## hexagonal MnS (space group P6_3/mmc)
r2SCAN+rVV10 results
largest atomic moment: 4.21 μB
magnetisation: 0.00 T
lead of parallel spins over the best other order: -236 meV per magnetic atom
expt.: MnS (α, Fm-3m): ordered moment 5 μB (for Mn, 4.2 K)

## trigonal Mn4LiAsS3 (space group P3m1)
r²SCAN results
largest atomic moment: 4.18 μB
magnetisation: 0.00 T
lead of parallel spins over the best other order: -175 meV per magnetic atom

## monoclinic EuZrB2O6 (space group P2_1/m)
r²SCAN results
remark: the magnetic order is undecided
largest atomic moment: 6.75 μB
magnetisation: 0.72 T
lead of parallel spins over the best other order: 0.0 meV per magnetic atom

## trigonal W2Mn3Br12 (space group P3)
r2SCAN+U+rVV10 results
largest atomic moment: 4.53 μB
magnetisation: 0.12 T
lead of parallel spins over the best other order: -82 meV per magnetic atom

## monoclinic V2F7 (space group P2_1/c)
r2SCAN+U+rVV10 results
largest atomic moment: 1.53 μB
magnetisation: 0.00 T
lead of parallel spins over the best other order: -3.5 meV per magnetic atom

## tetragonal Fe2NiLi3F12 (space group I4_1md)
r2SCAN+U results
largest atomic moment: 4.04 μB
magnetisation: 0.06 T
lead of parallel spins over the best other order: -30 meV per magnetic atom

## hexagonal Ga2Mn6ScGe4 (space group P6/mmm)
GGA-PBE results
largest atomic moment: 1.88 μB
magnetisation: 0.67 T
size of the spin polarisation at Fermi level: 30 %
lead of parallel spins over the best other order: 16.3 meV per magnetic atom

## tetragonal Co2SrGe2 (space group I4/mmm)
r²SCAN results
largest atomic moment: 1.33 μB
magnetisation: 0.00 T
size of the spin polarisation at Fermi level: 0.0 %
lead of parallel spins over the best other order: -31 meV per magnetic atom

## rhombohedral CrCmO3 (space group R-3c)
r2SCAN+U results
largest atomic moment: 6.38 μB
magnetisation: 0.00 T
lead of parallel spins over the best other order: -49 meV per magnetic atom

## rhombohedral PtCoF6 (space group R-3)
GGA-PBE results
largest atomic moment: 2.54 μB
magnetisation: 0.33 T
lead of parallel spins over the best other order: 4 meV per magnetic atom

## rhombohedral CrCl3 (space group R-3c)
r²SCAN results
largest atomic moment: 2.73 μB
magnetisation: 0.42 T
lead of parallel spins over the best other order: 5 meV per magnetic atom
expt.: CrCl3 (phase not stated): saturation magnetisation 0.388 T (1.5 K); CrCl3 (vacancy-ordered CdCl2 type): ordered moment 3 μB (for Cr)

## orthorhombic Co7FeMn4Si4 (space group Amm2)
r²SCAN results
largest atomic moment: 3.09 μB
magnetisation: 1.28 T
size of the spin polarisation at Fermi level: 100 %
lead of parallel spins over the best other order: 66 meV per magnetic atom

## hexagonal VRbCl3 (space group P6_3/mmc)
r²SCAN results
largest atomic moment: 2.38 μB
magnetisation: 0.00 T
lead of parallel spins over the best other order: -155 meV per magnetic atom
expt.: ordered moment 2.3 μB (for V, extrapolated to 0 K)

## FeSeI (space group Pmn21)
r2SCAN+rVV10 results
largest atomic moment: 3.47 μB
magnetisation: 0.00 T
lead of parallel spins over the best other order: -355.2 meV per magnetic atom

## hexagonal WRbTe3 (space group P6_3/mmc)
r²SCAN results
largest atomic moment: 1.03 μB
magnetisation: 0.06 T
size of the spin polarisation at Fermi level: 42 %
lead of parallel spins over the best other order: 22 meV per magnetic atom

## orthorhombic FeSbOF6 (space group Imma)
r2SCAN+U results
largest atomic moment: 3.69 μB
magnetisation: 0.00 T
lead of parallel spins over the best other order: -215 meV per magnetic atom

## triclinic AgNa2I4 (space group P-1)
r²SCAN results
largest atomic moment: 0.20 μB
magnetisation: 0.00 T
lead of parallel spins over the best other order: -20.4 meV per magnetic atom

## Cs3FeF6 (space group Fm-3m)
r2SCAN+U results
largest atomic moment: 4.09 μB
magnetisation: 0.00 T
lead of parallel spins over the best other order: -1 meV per magnetic atom

## rhombohedral Ir2Fe3 (space group R-3m)
r²SCAN results
largest atomic moment: 3.08 μB
magnetisation: 0.55 T
size of the spin polarisation at Fermi level: 2 %
lead of parallel spins over the best other order: -58.1 meV per magnetic atom

## ScTi6Ge (space group P-6m2)
r²SCAN results
largest atomic moment: 0.12 μB
magnetisation: 0.01 T
size of the spin polarisation at Fermi level: 1 %

## Li5FeN2 (space group Immm)
r²SCAN results
largest atomic moment: 2.48 μB
magnetisation: 0.40 T
lead of parallel spins over the best other order: 7.9 meV per magnetic atom

## tetragonal MnRb2F5 (space group P4/mmm)
HSE results
largest atomic moment: 3.28 μB
magnetisation: 0.00 T
lead of parallel spins over the best other order: -37 meV per magnetic atom
expt.: ordered moment 3.3 μB (for Mn, neutron powder diffraction)

## tetragonal Fe4BaGe4 (space group P4/mmm)
r²SCAN results
largest atomic moment: 2.66 μB
magnetisation: 0.00 T
size of the spin polarisation at Fermi level: 0.0 %
lead of parallel spins over the best other order: -42 meV per magnetic atom

## orthorhombic Cu2BaF7 (space group Imma)
r²SCAN results
largest atomic moment: 0.95 μB
magnetisation: 0.00 T
size of the spin polarisation at Fermi level: 64 %
lead of parallel spins over the best other order: -34.7 meV per magnetic atom